First-principles data

1. Au2Cs3Br (Immm, no. 71): vdW-DF3-opt2 volume 46 Å³/atom
2. BeMg2STe2 (Imm2, no. 44): DFT-PBEsol volume 26 Å³/atom
3. CdI2-type SiS2, under uniaxial strain of +1.5% in the [11-20] direction: r²SCAN+rVV10 volume 18 Å³/atom [expt.: unstrained SiS2 (I-42d): volume 21.34 Å³/atom (diffraction)]
4. BiCd2Mg2Li4Sb3 (Fmm2, no. 42): DFT-PBEsol volume 24 Å³/atom
5. NaRb2P (P6_3/mmc, no. 194): DFT (r2SCAN) volume 34 Å³/atom
6. RuTi3 (Immm, no. 71): rVV10 volume 16 Å³/atom
7. Ga7P3As3Sb (R3m), -1.2% uniaxial strain along [0001]: DFT (r2SCAN) volume 22 Å³/atom
8. Hf3Si2 (P4/mbm), -0.5% biaxial strain in the (001) plane: vdW-DF-cx volume 18 Å³/atom
9. Cu3VSe3Te (R3m): MS-B86bl volume 23 Å³/atom
10. GaIn2P3 (R3, no. 146): OFR2 volume 24 Å³/atom
11. Ga2InP2Sb (Imm2, no. 44), under uniaxial strain of -2.25% in the [010] direction: hybrid DFT (HSE06) volume 24 Å³/atom
12. CuY3O6 (P2/m, no. 10): DFT-PBEsol volume 12 Å³/atom
13. L12 Mn3Ge (Pm-3m, no. 221): HISS (remark: doubtful) volume 18 Å³/atom
14. PtZn3 (P63/mmc): DFT (r2SCAN) volume 14 Å³/atom
15. RhAl4 (R-3m): DFT (r2SCAN) volume 15 Å³/atom
16. Bi3GaIn2 (Cm, no. 8): optB88-vdW volume 30 Å³/atom
17. CsLiTeCl6 (P312): DFT-PBEsol volume 32 Å³/atom
18. ZnMnIn2F6 (Fm-3m, no. 225): PBEsol+U volume 14 Å³/atom
19. In2HgSe4 (I-4, no. 82): PET-OMAD-S (machine-learned potential) volume 28 Å³/atom [expt.: volume 28.00 Å³/atom (diffraction)]
20. 6H-ZnS: MACE-MPA-0 (machine-learned potential) volume 20 Å³/atom [expt.: ZnS (4-layer polytype, P63mc): volume 19.81 Å³/atom (diffraction)]
21. YAu2In (I4/mmm): PET-MAD-S 1.6 (machine-learned potential) volume 21 Å³/atom [expt.: YAu2In (Fm-3m): volume 20.47 Å³/atom (diffraction)]
22. Ni2PtFe (P4/mmm, no. 123): DFT-PBEsol volume 12 Å³/atom
23. ZrSSe (P21/m): rev-vdW-DF2 volume 24 Å³/atom
24. Li2TaBiO6 (R3), +1.5% biaxial strain in the (0001) plane: DFT (r2SCAN) volume 11 Å³/atom
25. CaSrSi (P4_2/mmc, no. 131): DFT (LDA) volume 32 Å³/atom [expt.: CaSrSi (Pnma): volume 30.63 Å³/atom (diffraction)]
26. ordered In2S0.5Se0.5 (C2/m, no. 12), +1% isotropic strain within the (001) plane: DFT-PBEsol volume 26 Å³/atom
27. Ti4CN3 (I4/mmm): DFT-PBEsol volume 9 Å³/atom
28. Zn3GaCu2 (P-4m2, no. 115): r²SCAN+rVV10 volume 15 Å³/atom
29. Al3GaN3P (Amm2, no. 38): DFT (r2SCAN) volume 13 Å³/atom
30. RhScMg (I4mm, no. 107): DFT (LDA) volume 18 Å³/atom
31. In2YNaI6 (R3, no. 146): r²SCAN+rVV10 volume 41 Å³/atom
32. SnAuNi (I4/mmm, no. 139): SevenNet-0 (machine-learned potential) volume 18 Å³/atom